DFT results

1. Pd3Cu5 [Cmmm], ε_[001] = +1.6%, uniaxial: HSEsol (remark: doubtful: it relaxed to a cell whose proportions differ from the given one's by over 8%) mean atomic volume 13 Å^3/atom
2. beta-NiMn, ε_[110] = +1.6%, uniaxial: r2SCAN lowest optical phonon frequency at Γ (imaginary shown as negative) 251.9 cm⁻¹
3. Cs2MgSnCl6 [Fm-3m]: PBEsol C44 10.47 GPa, Hill-averaged Poisson ratio 0.297, polycrystalline P-wave velocity 3.760 km s⁻¹, transverse elastic wave velocity in the polycrystal 2.019 km s⁻¹, Debye temperature from elastic constants 217.9 K
4. BeZnSe2 [P-4m2], -1% uniaxial strain along [001]: mBJ calculated bandgap energy 3.6 eV
5. Ti2GeAsTe2 [P-4m2]: LDA (remark: without LO-TO splitting) ω_max(Γ) 304 cm⁻¹
6. Na2Ga2OSe3 [C2], ε_[010] = +1%, uniaxial: HSE06 calculated bandgap energy 2.7 eV
7. LaRhZnGe2 [I-4m2]: r2SCAN crystallographic density Dx 7.930 g/cc, ⟨dNN⟩ 2.662 Å, length of lattice vector a 4.207 Å, unit cell dimension c 10.71 Å, avg. NN distance at the Rh site (4 neighbors) 2.516 Å
8. Na2Li4AsSb [Pmm2]: PET-MAD-S 1.6 (machine-learned potential) lowest optical phonon frequency at Γ (imaginary shown as negative) 85.40 cm⁻¹
9. V6WSn [Pm-3]: PET-OMat-S (machine-learned potential) VRH shear modulus G 59.68 GPa, VRH Young's modulus 161.2 GPa, C11 281.7 GPa, C12 127.9 GPa, C44 50.34 GPa, Hill-averaged Poisson ratio 0.350
10. Mn2AlB2 MAB phase, uniaxial strain ∥ [100]: +2%, transverse dimensions constant: r²SCAN+rVV10 calculated bandgap energy 0.0 eV [lab value: unstrained Mn2AlB2 (Cmmm): band gap 0 eV (metallic, no gap)]
11. Mo2CSi [Imm2]: r2SCAN (remark: doubtful: the cells may differ in a second way, such as a distortion that only some of them made, so their differences needn't come from the stated change) resistivity ρ at 300 K 45 μΩ-cm
12. In2TeS [Pmn21]: HSE06 calculated minimum vertical band gap 1.948 eV
13. TaPtAl [F-43m], ε_[110] = -1.2%, uniaxial: SevenNet-0 (machine-learned potential) mean atomic volume 19 Å^3/atom
14. ScTiMn4 [F-43m]: mBEEF (remark: doubtful) DOS near EF (about ±0.2 eV) 0.402 states/eV per atom, electron spin polarization in an energy window around EF 29.51 %, maximum local spin moment 1.397 Bohr magnetons
15. TiSn2Se6 [C2/m]: rVV10 mean atomic volume 26 Å^3/atom
16. PdGeF6 [R-3m]: r2SCAN (remark: doubtful: it relaxed to a cell whose proportions differ from the given one's by over 8%) orientationally averaged effective hole mass (harmonic average) 2.611 m0
17. TiAgCu4 [F-43m]: PET-OMAD-S (machine-learned potential) formation energy from the elements -0.1 eV atom⁻¹
18. Ti2Rh2BiAs [P-4m2]: r²SCAN+D3(BJ) electron effective mass m* 0.70 m0
19. BaCu2BP [I4mm]: LDA formation energy from the elements -0.1 eV atom⁻¹
20. Ti3CO8 [P1]: MS-PBEl electron effective mass m* 3.32 m0
21. GaAl2N3 [Cmc21], in the InAl2N3 lattice: GW (G0W0 from r²SCAN) calculated minimum vertical band gap 4.276 eV [lab value: GaAl2N3 (alloy, P63mc): band gap 4.87 eV (film, optical transmittance and reflectance)]
22. LiAg3TiSeS3 [R3m]: PBEsol+U bulk modulus B0 35 GPa
23. Y2C electride [R-3m], +4.5% shear strain between [11-20] and [1-100]: HISS calculated bandgap energy 0.0 eV [lab value: unstrained Y2C (R-3m): band gap 0 eV (metallic, no gap)]
24. CoCuPt8 [Cmmm]: PET-OMat-S (machine-learned potential) (remark: without LO-TO splitting) ω_max(Γ) 222 cm⁻¹